With PET-MAD-S 1.6 (machine-learned potential), we obtain for BaGaSiF (P4/nmm) an atomic volume of 21.9 Å³ per atom.
Calculations on zirconium monotelluride (ZrTe) (P6_3mc) with rMS-RPBEl yield an atomic volume of 28.0 Å³ per atom. In experiments on ZrTe (P-6m2), the volume is 23.68 Å³/atom (diffraction).
With MS-B86bl, we obtain for VFe3 (Pm-3n) (remark: doubtful) an atomic volume of 12.0 Å³ per atom.
Calculations on C10H8Br2Cl2Sb2Pt (P-1) with rVV10 yield an atomic volume of 14.8 Å³ per atom.
With r²SCAN, we obtain for NbAu (P4/mmm) an atomic volume of 17.4 Å³ per atom.
With GGA-PBEsol, we obtain for Ir6Zn3Al2Ga (Cmmm) an atomic volume of 13.4 Å³ per atom.
With GGA-PBEsol, we obtain for ZrTa2C3 (Immm) an atomic volume of 11.5 Å³ per atom.
Calculations on PuIn2 (Fd-3m) with HSE yield an atomic volume of 25.6 Å³ per atom.
Calculations on CaCrMnP2 (I-4m2) with r²SCAN (remark: doubtful: it relaxed to a cell whose proportions differ from the given one's by over 8%) yield an atomic volume of 16.6 Å³ per atom.
With r²SCAN, we obtain for In3Ga2BSb6 (P3m1) an atomic volume of 30.3 Å³ per atom.
With PET-MAD-S 1.6 (machine-learned potential), we obtain for Ge2Si5C (P3m1) (at 12 GPa) an atomic volume of 16.4 Å³ per atom.
Calculations on RhCo3Ni2Cu6 (I4/mmm) with HSE (remark: doubtful) yield an atomic volume of 12.3 Å³ per atom.
Calculations on NbRu2Zn (Fm-3m) with r²SCAN yield an atomic volume of 14.5 Å³ per atom.
With r²SCAN, we obtain for Cu2ZnSnS3Se (Cc) an atomic volume of 20.8 Å³ per atom.
Calculations on Sn5S2Se2Te (R3m) (-0.8% (10-10) biaxial strain) with MACE-MPA-0 (machine-learned potential) (remark: doubtful: the cells may differ in a second way, such as a distortion that only some of them made, so their differences needn't come from the stated change) yield an atomic volume of 27.9 Å³ per atom.
With GGA-PBEsol, we obtain for HfZrPt2Pd4 (P4/mmm) (-1.6% (110) biaxial strain) an atomic volume of 15.4 Å³ per atom.
Calculations on C4Cl6 (R-3m) (at 4.5 GPa) with LDA yield an atomic volume of 16.6 Å³ per atom.
With PET-OMat-S (machine-learned potential), we obtain for Ba2CaNbS6 (C2/m) (P = 1 GPa) an atomic volume of 25.7 Å³ per atom.
With optPBE-vdW, we obtain for Na2ScSbSe2S2 (P2/m) an atomic volume of 23.5 Å³ per atom.
With r²SCAN, we obtain for Mn4Co8ZnIn3 (Pm-3m) (remark: doubtful) an atomic volume of 13.1 Å³ per atom.
Calculations on Mg2HgZnSeTe3 (P1) with r²SCAN yield an atomic volume of 31.0 Å³ per atom.
Calculations on AgGaSe2O8 (C2/m) with r²SCAN yield an atomic volume of 13.3 Å³ per atom.
With HSE06+D3, we obtain for alpha-CF4 (C2/c) (at 0.5 GPa) an atomic volume of 12.6 Å³ per atom. As measured, CF4 (C2/c) at ambient pressure has a volume of 13.28 Å³/atom (diffraction).
With r²SCAN, we obtain for Ti4Al2Sn5Ge (Cm) an atomic volume of 19.1 Å³ per atom.
With r2SCAN0, we obtain for Fr3RbCu4 (Pmmm) (+0.5% (001) biaxial strain) an atomic volume of 42.6 Å³ per atom.
Calculations on rocksalt scandium(III) nitride with HSE yield an atomic volume of 11.3 Å³ per atom. In the lab, it shows a volume of 10.94 Å³/atom (diffraction).
Calculations on InAl3P4 (Amm2) (-2% biaxial strain in the (100) plane) with OFR2 yield an atomic volume of 21.0 Å³ per atom.
Calculations on AlBiO3 (C2/m) with GGA-PBEsol yield an atomic volume of 12.1 Å³ per atom.
With SevenNet-l3i5 (machine-learned potential), we obtain for Sr2RhCoSi2 (P-4m2) an atomic volume of 24.7 Å³ per atom.
With PET-OMat-S (machine-learned potential), we obtain for TaRh (P2_1/m) an atomic volume of 16.1 Å³ per atom.
With r2SCAN+D4, we obtain for 87R-carborundum (R3m) (+0.8% (0001) biaxial strain) an atomic volume of 10.4 Å³ per atom. In the lab, unstrained SiC (R3m) shows a volume of 10.34 Å³/atom (diffraction).
Calculations on carbon diselenide (CSe2) (P4_2/mnm) with optB86b-vdW yield an atomic volume of 29.7 Å³ per atom.